DFT results

| Crystal | Symmetry | System | Method | Remark | Theoretical band gap [eV] | experiment |
|---|---|---|---|---|---|---|
| tetragonal AgLaN | No. 129 | - | PBEsol | - | 0.0 | - |
| monoclinic Pt5Ru | No. 12 | at 16 GPa | r2SCAN | - | 0.0 | - |
| tetragonal Au2CdSe4Si | No. 121 | - | HSE06 | - | 0.5 | - |
| monoclinic Ba2MnO8P2 | No. 12 | +0.8% biaxial strain in the (001) plane | r2SCAN | - | 1.8 | - |
| rhombohedral CdLi2MgN2 | No. 160 | on the lattice of Li2MgZnN2 | HSE06 | - | 2.1 | - |
| tetragonal MgZrF6 (magnesium hexafluorozirconate) | No. 123 | P4/mmm order with 33% unlike pairs | HISS | - | 2.8 | - |
| rhombohedral CdLa2MnO6 | No. 148 | - | rVV10 | - | 1.9 | - |
| triclinic AsInNa | No. 2 | - | optB88-vdW | - | 0.0 | - |
| tetragonal Hg2Mg2Se5Zn | No. 119 | - | HSE06 | - | 1.3 | - |
| NbWMo6 | P4/mmm | - | HSE06 | - | 0.0 | - |
| monoclinic AlAs3Ga5N3 | No. 8 | on the lattice of Ga5AlN3P3 | PBEsol | - | 0.0 | - |
| TcF6 | R-3 | - | HSE06+D3(BJ) | doubtful: a missing or small moment may come from starting with too little spin, or none | 0.0 | - |
| tetragonal PbO2 (lead(IV) oxide) | No. 141 | - | r2SCAN | - | 0.2 | PbO2 (β, P42/mnm): optical gap 1.7 eV |
| trigonal Co2Ge2PdPt | No. 156 | - | HSE06 | - | 0.0 | - |
| tetragonal GeTe2 (germanium ditelluride) | No. 122 | - | HSE06 | - | 0.2 | GeTe2 (phase not stated): optical gap 0.81 eV (film, annealed at 160 °C, partly crystallised, Tauc plot) |
| tetragonal ordered HgS0.5Te0.5 | No. 122 | - | r2SCAN | - | 0.0 | - |
| C40 titanium disilicide | No. 180 | +1% biaxial strain in the (10-10) plane | HSE06 | - | 0.0 | unstrained TiSi2 (face-centred orthorhombic, Fddd): band gap 0 eV (a metal, no gap) |
| rhombohedral TiSe2 (titanium diselenide) | No. 166 | +1.6% biaxial strain in the (0001) plane | LDA | - | 0.0 | unstrained TiSe2 (1T, normal (undistorted) phase, P-3m1): band gap 0.08 eV (single crystal, ARPES) |
| orthorhombic CuMgRuZn | No. 47 | +2.4% biaxial strain in the (001) plane | LAK | - | 0.0 | - |
| orthorhombic Fe2ReSi3 | No. 65 | - | vdW-DF2 | - | 0.0 | - |
| rhombohedral HgIn4P4S | No. 160 | - | HSEsol | - | 1.0 | - |
| RePt3S8 | C2/m | - | r2SCAN+rVV10 | - | 0.0 | - |
| trigonal C2SiZr | No. 156 | -0.75% biaxial strain in the (0001) plane | r2SCAN | - | 0.5 | - |
| cubic CO2 (carbon dioxide) | No. 205 | +3% uniaxial strain along [110], other dimensions held | HLE17 | - | 8.4 | - |